zincochromite (zinc chromite) | RPBE | a: 8.468 Å; vs experiment: a = 8.317 Å (cubic spinel, powder, 300 K, X-ray diffraction)
triclinic CuWO4 (P-1) | DFT-LDA | a: 4.583 Å | b lattice parameter: 4.828 Å | unit-cell parameter c: 5.768 Å | interaxial angle alpha: 87.55 degrees | β: 83.59 degrees | lattice angle γ: 87.69 degrees; vs experiment: a = 4.709, b = 5.845, c = 4.884 Å (triclinic cuproscheelite, powder x-ray diffraction, on the paper's own axes)
monoclinic lithium zirconate (C2/c, #15) | HSE06 hybrid DFT | a: 5.402 Å | b lattice parameter: 8.991 Å | unit-cell parameter c: 5.409 Å | β: 112.74 degrees; vs experiment: a = 5.422, b = 9.022, c = 5.419 Å (neutron powder diffraction, on the paper's own axes)
rock-salt BaTe (Fm-3m) | BEEF-vdW | a: 7.118 Å; vs experiment: a = 6.99 Å (powder, X-ray diffraction)